DFT results

Calculations on cubic NaMoN₃ (Pm3̄m) with PET-MAD-S 1.6 (machine-learned potential) yield an incompressibility of 155 GPa.
With LDA, we obtain for tetragonal FeSe (P4/nmm) (remark: doubtful: it includes the strain energy of another functional's geometry) an E_form of -0.18 eV/atom. When it is measured, the formation enthalpy is -69 kJ/mol, or -0.358 eV/atom (298 K).
With GGA-PBE, we obtain for trigonal ZrWMo₂N₄ (P3̄m1) (-1.5% isotropic strain within the (112̄0) plane) a lattice constant a of 2.882 Å, a cell length c of 11.43 Å, a ρ of 10.43 g/cm^3, an average nearest-neighbor distance of 2.170 Å, a shortest N–X distance (X in the first shell) of 2.146 Å and a longest N bond length in the first coordination shell of 2.287 Å.
With PBE0, we obtain for tetragonal InScN₂ (P4̄m2) (-0.5% isotropic strain within the (001) plane) a calculated Eg^dir of 3.693 eV.
With vdW-DF2, we obtain for orthorhombic RhFe (Cmmm) a total magnetic moment per atom of 1.69 μ_B/atom. Experiment gives RhFe (CsCl-type, Pm-3m) a saturation moment per atom of 1.85 μB (polycrystal, 52.0 at.% Rh; high-temperature ferromagnetic phase, extrapolated to 0 K, magnetization).
With GGA-PBE, we obtain for rhombohedral AlB₄N₅ (R3m) a calculated electronic band gap of 2.79 eV.
Calculations on MoReSn2S8 (P3m1) with rev-vdW-DF2 yield a mean atomic volume of 20.1 A^3/atom.
With GGA-PBE, we obtain for monoclinic NbInBi (Cc) a mean atomic volume of 24.1 A^3/atom.
With LDA, we obtain for rhombohedral InSbSTe₂ (R3m) (remark: doubtful: the gap is so narrow that the bands may be crossed or inverted) a calculated electronic band gap of 0.04 eV.
Calculations on Si-XII with EDIP (force field) (remark: doubtful: it relaxed to a cell whose proportions differ from the given one's by over 8%) yield a G_Hill of 12.37 GPa, an isotropic Young's modulus in the Voigt–Reuss–Hill (VRH) scheme of 35.67 GPa, an energy difference ΔE relative to the diamond-type (A4) structure of 272.3 meV per atom, a VRH Poisson's ratio of 0.441, an empirical Vickers hardness estimate of 1.868 GPa and a longitudinal sound velocity vl (polycrystalline) of 6.841 km/s. In the lab, Si (Fd-3m) shows a shear modulus of 64.5 GPa and a longitudinal speed of sound of 9101 m/s. In the lab, Si (cubic, Fd-3m) shows a Knoop hardness of 1150 kgf/mm² (298 K). In the lab, Si (diamond, Fd-3m) shows a Young's modulus of 160 GPa. In the lab, Si (phase not stated) shows a Poisson's ratio of 0.22 (isotropic average).
Calculations on periclase (MgO) with GGA-PBEsol yield a total (electronic + ionic) dielectric constant of 10.0. In experiments on it, the static permittivity is 10 (NaCl type, at 1 MHz).
Calculations on a sheet of C (+1.5% uniaxial strain along a shortest lattice vector) with GFN1-xTB (tight binding) yield a minimum optical phonon frequency ω_min at the Γ point (imaginary modes negative) of 773.5 1/cm.
With MS2, we obtain for TaMoCSi (R3m) (-0.8% biaxial strain in the (0001) plane) a D(E) averaged from about 0.2 eV below to about 0.2 eV above EF of 0.767 states/eV per atom and a mean magnitude of the group velocity on the Fermi surface of 3.928 10⁵ m/s.
With GGA-PBE, we obtain for wurtzite ZnTe (P63mc) (-1% uniaxial strain along [0001]) a mean atomic volume of 30.5 A^3/atom. In experiments on unstrained ZnTe (P63mc), the volume is 27.59 Å³/atom (diffraction).
With GGA-PBE, we obtain for orthorhombic MgZnO₂ (Pmn2₁) a mean atomic volume of 12.3 A^3/atom.
With r2SCAN+rVV10, we obtain for ReSSe (P-6m2) a D(E) averaged from about 0.2 eV below to about 0.2 eV above EF of 0.957 states/eV per atom.
Calculations on orthorhombic WVSi₂ (Pmm2) with r2SCAN+rVV10 yield a calculated electronic band gap of 0.00 eV.
Calculations on Ag2Li2Ta3NbO12 (R3) (-1.6% biaxial strain in the (0001) plane) with GGA-PBEsol yield a mean atomic volume of 11.2 A^3/atom.
Calculations on MoGeSi (I4mm) (+3% biaxial strain in the (001) plane) with LDA yield a strain-induced change in total energy of 33.36 meV per atom and an average in-plane normal stress (+ tensile, − compressive) of 12.27 GPa.
Calculations on monoclinic CaZrC₄ (P2/m) (P1̄ ordering, 67% unlike pairs) with LDA (remark: doubtful: it includes the strain energy of another functional's geometry) yield an energy per atom referenced to the C2/m atomic arrangement of 92.01 meV per atom.
Calculations on In4GaAsSb4 (R-3m) (at 1 GPa) with r²SCAN yield a mean atomic volume of 25.8 A^3/atom.
With GGA-PBE, we obtain for tetragonal BaSrF₄ (P4/mmm) a me* of 0.54 m0.
With HSE06, we obtain for a 2D sheet of WS₂ (biaxial strain ε∥ = -2%) a calculated electronic band gap of 2.49 eV.
With GGA-PBEsol, we obtain for rhombohedral Zn₇S₄Se₃ (R3m) (-2.4% isotropic strain within the (0001) plane) an ε⊥ (normal to the (0001) plane) of 1.628 %.
With PBE+D3(BJ), we obtain for tetragonal InGa₂B₂N₅ (I4̄m2) an orientationally averaged effective hole mass (harmonic average) of 0.456 m0.
Calculations on monoclinic Li₂PbO₂ (C2/c) with GGA-PBE (remark: without LO-TO splitting) yield a top zone-centre optical mode of 744 1/cm.
Calculations on cubic NaBi₂ (Fd3̄m) with PET-OMAD-S (machine-learned potential) yield a G_Hill of 8.12 GPa, an isotropic Young's modulus in the Voigt–Reuss–Hill (VRH) scheme of 22.57 GPa, a C11 of 39.49 GPa, a C12 of 31.28 GPa, a C44 of 12.79 GPa and a VRH Poisson's ratio of 0.389.
Calculations on trigonal MgCdTe₂ (P3m1) (-3% uniaxial strain parallel to [112̄0]) with LDA yield a strain-induced change in total energy of 3.730 meV per atom and a uniaxial stress (tension positive) of -1.197 GPa.
Calculations on rhombohedral GeSi₇C₈ (R3m) (-1% uniaxial strain parallel to [0001]) with GFN1-xTB (tight binding) yield a calculated Eg^dir of 2.879 eV.
Calculations on tetragonal AgInTe₂ (P4̄m2) (at a pressure of 1 GPa) with PET-OMat-S (machine-learned potential) yield a mean atomic volume of 34.1 A^3/atom. As measured, AgInTe2 (I-42d) at ambient pressure has a volume of 33.02 Å³/atom (diffraction).
Calculations on tetragonal ZrTiO₄ (P4/mmm) with GGA-PBE yield an E_form of -3.01 eV/atom. Experiment gives ZrTiO4 (Pbcn) a formation enthalpy of -2024.1 kJ/mol, or -3.4964 eV/atom (298 K).
Calculations on cubic PrN (Fm3̄m) with GGA-PBEsol (remark: without LO-TO splitting) yield a top zone-centre optical mode of 264 1/cm.